Calculated properties

Calculations on FeCoMnNi (Pmmm, orthorhombic) (uniaxially strained by +1% along [100]) with DFT (PBEsol) yield a lattice parameter a of 3.488 Å, a b lattice parameter of 3.445 Å, a c of 3.463 Å, a density of 9.117 g/cm^3, an average nearest-neighbour interatomic distance of 2.442 Å and a shortest Co–neighbor distance in the first coordination shell of 2.442 Å.
Calculations on Y2O3 (R3m, rhombohedral) with DFT (r2SCAN) yield a density of 4.939 g/cm^3, an average nearest-neighbour interatomic distance of 2.209 Å, a lattice parameter a of 3.691 Å, a c of 19.30 Å and a d_avg (Y site to first-shell neighbours) of 2.277 Å. Experiment gives Y2O3 (cubic, Ia-3) a density of 5.031 g/cm³.
Calculations on L12 ScAl3 with DFT (PBEsol) yield a density of states within about 0.2 eV of the Fermi energy of 0.329 states/eV per atom, a Fermi velocity averaged over the Fermi surface of 7.154 10⁵ m/s, a polycrystalline shear modulus in the Voigt-Reuss-Hill approximation of 73.26 GPa, a polycrystalline Young's modulus (Hill) of 173.5 GPa, a stiffness matrix element C11 of 184.8 GPa and a stiffness matrix element C12 of 44.97 GPa. In experiments on it, the shear modulus is 68 GPa and the Young's modulus is 164.2 GPa (polycrystal, ultrasonic pulse echo).
With GFN1-xTB (tight binding), we obtain for Ti4NbN5 (R-3m) (+1.6% uniaxial strain along [0001], other dimensions held) a ΔE vs. the undeformed cell of 2.463 meV per atom and a uniaxial normal stress (compression negative) of 5.278 GPa.
Calculations on MgMnTe2 (P-4m2, tetragonal) (uniaxially strained by -1.2% along [001]) with DFT (LDA) yield a magnetization M of 0.00 μB/atom.
With DFT (r2SCAN), we obtain for ordered PbS0.5Se0.5 (P4/mmm, tetragonal) (remark: doubtful: it includes the strain energy of another functional's geometry) a heat of formation of -0.66 eV/atom.
Calculations on an isolated sheet of PbSnAs2 with PBE+D3(BJ) (remark: doubtful) yield an EA of 3.49 eV.
Calculations on zinc-blende AlP (F-43m, cubic) with DFT (r2SCAN) yield a cell volume per atom of 20.6 Å³/atom.
Calculations on Ge3BiGaTe6 (R3m) (+1.2% biaxial strain in the (0001) plane) with rev-vdW-DF2 yield a lattice parameter a of 4.246 Å, a c of 61.51 Å, a density of 6.548 g/cm^3, an average nearest-neighbour interatomic distance of 2.908 Å, a shortest Ge–neighbor distance in the first coordination shell of 2.838 Å and a maximum first-shell bond length around germanium of 3.175 Å.
Calculations on NiMo (Pm-3m, cubic) (at the lattice parameters of NiFe) with DFT (PBE) yield an average nearest-neighbour interatomic distance of 2.471 Å and a ⟨d⟩ from the Mo site to its 8 NNs of 2.471 Å.
Calculations on ScBP2 (Amm2) (at 8 GPa) with TPSS yield a density of states within about 0.4 eV of the Fermi energy of 0.217 states/eV per atom.
With DFT (PBE), we obtain for Ga3AlAs4 (Amm2) (-4.5% uniaxial strain along [001]) a maximum first-shell bond length around gallium of 2.489 Å and a ⟨ε_⊥⟩ of 1.502 %.